First-principles data

[MS2] zincblende lutetium nitride: V/N = 16 Å^3/atom [experimental value: LuN (Fm-3m): volume = 13.53 Å³/atom (diffraction)]
[PET-MAD-S 1.6 (machine-learned potential)] MoPt2-type Pt2V (Immm, orthorhombic), (001) in-plane biaxial strain of -1%: V/N = 14 Å^3/atom [experimental value: unstrained Pt2V (Immm): volume = 14.39 Å³/atom (diffraction)]